defect chalcopyrite ZnGa₂S₄ was studied in r2SCAN meta-GGA, where its cell length a equals 5.311 Å and its lattice constant c equals 10.399 Å. In the lab, ZnGa2S4 (I-4) shows a = 5.274, c = 10.44 Å (thiogallate).

Within r²SCANh, AgGaTe₂ (I-42d, #122) is found to have a cell length a of 6.361 Å and a lattice constant c of 12.084 Å. Experiment gives AgGaTe2 (I-42d) a = 6.301, c = 11.96 Å (chalcopyrite, 298 K).

Within MS2, BSb (F-43m, #216) is found to have a cell length a of 5.241 Å.

Within PBE0, MnAl2O4 spinel (Fd-3m) is found to have a cell length a of 8.192 Å. Measurements on it find a = 8.258 Å (galaxite, spinel, 298 K, X-ray diffraction).

6H-perovskite Ba₃ZnSb₂O₉ was studied in DFT (PBE), where its cell length a equals 5.922 Å and its lattice constant c equals 14.690 Å. In the lab, it shows a = 5.854, c = 14.45 Å (diffraction).

Within HSE06+D3, orthoferrite SmFeO₃ (Pnma, #62) is found to have a cell length a of 5.576 Å, a cell length b of 7.640 Å and a lattice constant c of 5.336 Å. In experiments on it, a = 5.591, b = 7.711, c = 5.402 Å (295 K, powder XRD, on the paper's own axes).

Ti₄O₇ (P-1, #2) was studied in revTPSS, where its cell length a equals 5.594 Å, its cell length b equals 6.912 Å, its lattice constant c equals 7.137 Å, its angle between the b and c axes equals 64.18 °, its lattice parameter β equals 71.14 ° and its unit cell angle ∠(a, b) equals 75.16 °. When it is measured, a = 5.593 Å (X-ray diffraction, on the paper's own axes).

demicheleite-(Br) (BiSBr) (Pnma, #62) was studied in r2SCAN meta-GGA, where its cell length a equals 8.365 Å and its lattice constant c equals 10.147 Å. In the lab, it shows a = 8.02, b = 4.01, c = 9.7 Å (diffraction, on the paper's own axes).

Mn7SiO12 (I41/acd) was studied in PBE0, where its cell length a equals 9.436 Å and its lattice constant c equals 18.652 Å. Measurements on it find a = 9.408, c = 18.668 Å (diffraction).

ZnB₁₂O₁₄(OH)₁₀ (P2₁/c, #14) was studied in r²SCAN0, where its cell length a equals 11.493 Å, its cell length b equals 8.538 Å, its lattice constant c equals 8.624 Å and its lattice parameter β equals 102.48 °.

daubréelite (FeCr₂S₄) was studied in HSE06 hybrid DFT, where its cell length a equals 10.043 Å. Experimentally, it has a = 9.97 Å (spinel).

Pt₂B (P6₃/mmc, #194) was studied in vdW-DF3-opt2, where its cell length a equals 2.925 Å and its lattice constant c equals 10.372 Å.

Within r²SCAN+D3, tetragonal perovskite PbTiO₃ is found to have a cell length a of 3.867 Å and a lattice constant c of 4.256 Å. Experiment gives it a = 3.897, c = 4.144 Å (tetragonal).

Within SCAN, A15 Mo₃Si is found to have a cell length a of 4.876 Å. Experimentally, it has a = 4.89 Å.

Na2Ta4O11 (R-3c) was studied in HSE06 hybrid DFT, where its cell length a equals 6.204 Å and its lattice constant c equals 36.658 Å. In experiments on Na2Ta4O11 (R-3c), a = 6.198 Å (natrotantite).

Within vdW-DF-cx, Ni₃TeO₆ (R3, #146) is found to have a cell length a of 5.092 Å and a lattice constant c of 13.763 Å. In the lab, it shows a = 5.11, c = 13.74 Å (trigonal (rhombohedral lattice), corundum-related, 300 K, hexagonal setting, X-ray diffraction).

L21 Ni₂ZrSn was studied in vdW-DF3-opt2, where its cell length a equals 6.269 Å. Experiment gives it a = 6.266 Å (diffraction).

YAu₃ (Pmmn, #59) was studied in B3LYP, where its cell length a equals 5.098 Å, its cell length b equals 6.509 Å and its lattice constant c equals 5.119 Å.

Ag₈GeS₆ (Pna2₁, #33) was studied in r²SCAN+D4, where its cell length a equals 15.104 Å, its cell length b equals 7.421 Å and its lattice constant c equals 10.545 Å. Measurements on it find a = 15.149, b = 7.476, c = 10.589 Å (diffraction, on the paper's own axes).

Within r2SCAN meta-GGA, B19 TiPt (Pmma, #51) is found to have a cell length a of 4.596 Å, a cell length b of 2.785 Å and a lattice constant c of 4.863 Å. Experiment gives it a = 4.55 Å (powder, X-ray diffraction, on the paper's own axes).

Ni₃V₂O₈ (Cmce, #64) was studied in PBE+D3 (remark: D3 may have made this false), where its cell length a equals 5.879 Å, its cell length b equals 11.407 Å and its lattice constant c equals 8.192 Å. In the lab, it shows a = 5.933, b = 11.385, c = 8.239 Å (diffraction, on the paper's own axes).

Pb4Ga4GeS12 (P-421c) was studied in r2SCAN meta-GGA, where its cell length a equals 12.799 Å and its lattice constant c equals 6.204 Å. Experiment gives Pb4Ga4GeS12 (P-421c) a = 12.673, c = 6.128 Å.

NaYbP2S6 (P-1) was studied in DFT (PBEsol), where its cell length a equals 6.869 Å, its cell length b equals 7.092 Å, its lattice constant c equals 8.974 Å, its angle between the b and c axes equals 87.46 °, its lattice parameter β equals 87.82 ° and its unit cell angle ∠(a, b) equals 89.27 °.

Within optB88-vdW, MnPSe₃ (R-3, #148) is found to have a cell length a of 6.393 Å and a lattice constant c of 19.960 Å. In experiments on it, a = 6.38 Å.